[DFT-HSE06] CdIn2S4 (P-42m): calculated energy band gap = 2.46 eV; vs experimental value: CdIn2S4 (thiospinel, Fd-3m): band gap = 2.3 eV (powder, UV-vis/NIR diffuse reflectance)
[vdW-DF3-opt2] Al1 Pb1 Te3 (P-31m, #162): minimum optical phonon frequency ω_min at the Γ point (imaginary modes negative) = -35.65 cm-1
[DFT-PBEsol] Br6 Pb1 Rb1 Tl1 (P312, #149), biaxially strained by +1.5% in the (11-20) plane, cell otherwise fixed: elastic strain energy = 1.174 meV/atom, average in-plane normal stress (+ tensile, − compressive) = 0.306 GPa
[DFT-r2SCAN] Ga3 O7 V1 (R3m, #160), +1% (11-20) biaxial strain (remark: without LO-TO splitting): top zone-centre optical mode = 1008 cm-1
[DFT-PBEsol] KAgBr2 (P4/nmm): average electron effective mass = 0.27 m₀
[DFT-PBEsol] Al2 S3 (R-3c, #167), at 4 GPa (remark: without LO-TO splitting): top zone-centre optical mode = 440 cm-1
[DFT-r2SCAN] Mg2CoZn2Hg (C2/m): mass density = 7.469 g/cm³, mean nearest-neighbour (NN) spacing = 2.664 Å, lattice parameter a = 8.780 Å, lattice parameter b = 5.012 Å, cell length c = 5.273 Å, angle between the a and c axes of the conventional cell = 122.8 °
[DFT-r2SCAN] In1 Lu1 Pd4 (F-43m, #216): calculated energy band gap = 0.00 eV
[rev-vdW-DF2] WTiMo2S8 (P-6m2): electronic DOS in a window of about ±0.4 eV centered on the Fermi energy = 0.142 states/eV per atom
[DFT-PBEsol] In2Ga2AlSb5 (R3m) (remark: without LO-TO splitting): top zone-centre optical mode = 311 cm-1
[MS-PBEl] PdAl (P213), +0.75% shear strain between [110] and [001]: calculated energy band gap = 0.00 eV
[HSE06+BSE] BaCdF4 (Cmc21): binding energy of the lowest zero-momentum exciton = 1.146 eV, photon energy of the first optically allowed exciton resonance = 4.955 eV, RI at 589 nm (incl. excitons) = 1.607